Simulation summary

According to r2SCAN+DMFT at 600 K, paramagnetic, In3WO6 (R-3) (double counting: following, kelvin: 600) has a DMFT spectral gap in the paramagnetic state of 0.0 eV and a largest instantaneous local magnetic moment along one axis from DMFT of 2.74 μ_B. According to r²SCAN, rhombohedral CoRu₂ (No. 166) has a V/N of 12.8 Å^3/atom. According to r²SCAN, monoclinic LuGaO (No. 15) has a magnetic moment of 0.00 μB per atom. At the r2SCAN+rVV10 level, Pb5Ti6SnO18 (P4mm) shows a bulk modulus B0 of 83 GPa. At the r²SCAN level, monoclinic Fe₉Al₁₃Ge₂ (No. 12) shows a magnetic moment of 0.00 μB per atom. According to r2SCAN+U, monoclinic GaV₃O₈ (No. 8) (remark: the magnetic order is undecided) has a magnetic moment of 0.17 μB per atom. At the r²SCAN level, tetragonal W₄Si₃ (No. 129) shows a crystallographic density Dx of 13.58 g cm⁻³, an energy relative to competing phases of 128 meV per atom, an atomization energy per atom of 6.63 eV per atom and a D(EF) of 0.25 per eV per atom. At the r2SCAN+rVV10 level, Rb6Hg3PbSn2 (Cmcm) shows a V/N of 38.8 Å^3/atom. At the r²SCAN level, tetragonal PtGaSi (No. 129) shows a calculated bandgap of 0.00 eV. At the G0W0 from HSE06 with spin-orbit coupling level, hexagonal GST-225 (start: HSE06) shows an E_inv (G0W0, negative for inverted bands) of -0.95 eV. According to r2SCAN+rVV10, monoclinic Ru₂IrO₇ (No. 9) has a crystallographic density Dx of 8.07 g cm⁻³, an energy relative to competing phases of 32 meV per atom, an atomization energy per atom of 5.12 eV per atom and a D(EF) of 0.46 per eV per atom. At the r²SCAN level, orthorhombic LaNiB (No. 62) shows a calculated bandgap of 0.00 eV. According to r2SCAN+rVV10, Ge3S5 (C2/m) has a V/N of 24.0 Å^3/atom. According to r²SCAN, monoclinic BaYCuO₃ (No. 12) has a crystallographic density Dx of 5.33 g cm⁻³, an energy relative to competing phases of 74 meV per atom and an atomization energy per atom of 5.74 eV per atom. According to r²SCAN, the trigonal ZrNb₃Fe₆Ga₂(11-20) surface (No. 156) has a surface energy of 2.30 J/m². According to r2SCAN+rVV10, the rhombohedral Tl₄Sb₄TeS₇(11-20) surface (No. 160) (remark: perhaps lowered by a distortion) has a surface energy of 0.29 J/m². According to r²SCAN, monoclinic Mn₃FeGe₃ (No. 12) has a formation energy per atom of -0.11 eV per atom. At the r²SCAN level, BaMnTaN3 (Cc) shows a formation energy per atom of -1.10 eV per atom. At the r²SCAN level, tetragonal SrLaAl (No. 139) (remark: the magnetic order is undecided) shows a maximum local magnetic moment of 0.14 μ_B, a saturation magnetic polarisation Js of 0.07 T and a modulus of the electron spin polarization P(EF) of 2 %. According to r2SCAN+rVV10, the monoclinic magnesium dimolybdate(001) surface (No. 14) has a surface energy of 0.30 J/m². At the r²SCAN level, hexagonal LiNbMoB₆ (No. 194) shows a magnetic moment of 0.00 μB per atom. According to r²SCAN, Sn4Ge (Imma) has a V/N of 32.7 Å^3/atom. At the r2SCAN+rVV10 level, monoclinic Ba₂WS₅ (No. 14) shows a crystallographic density Dx of 4.43 g cm⁻³, an energy relative to competing phases of 56 meV per atom and an atomization energy per atom of 5.06 eV per atom. At the r²SCAN level, trigonal LaHfFe₂ (No. 156) shows a maximum local magnetic moment of 2.71 μ_B, a saturation magnetic polarisation Js of 0.53 T, a modulus of the electron spin polarization P(EF) of 12 % and a ferromagnetic stabilization energy relative to the lowest competing magnetic order of 6 meV per magnetic atom. At the r2SCAN+rVV10 level, orthorhombic InAlSe₂S (No. 36) shows a calculated minimum vertical gap between the valence and conduction bands of 1.76 eV. At the r2SCAN+rVV10 level, zinc-blende manganese(II) telluride shows a modulus of elasticity in shear of 12 GPa and a modulus of elasticity in tension of 32 GPa. In the lab, MnTe (F-43m) shows a Young's modulus of 34 GPa (film, nanoindentation on the). According to r2SCAN+rVV10, tetragonal Na₄LiV₂MnH₁₂ (No. 123) has a calculated bandgap of 0.00 eV. At the r2SCAN+rVV10 level, the (110) surface of RbCO2N4 (C2/c) (remark: may be polar) shows a surface energy of 0.26 J/m². According to r²SCAN, the triclinic Ba₃NbO₆(01-1) surface (No. 1) has a surface energy of 0.53 J/m². At the r²SCAN level, monoclinic Ca₅VP₄ (No. 8) shows a formation energy per atom of -1.20 eV per atom. According to r2SCAN+rVV10, orthorhombic NbMoMn₃P₅ (No. 51) has a V/N of 13.8 Å^3/atom. According to r2SCAN+rVV10, trigonal Bi₂IrTe₅ (No. 164) has a V/N of 30.5 Å^3/atom.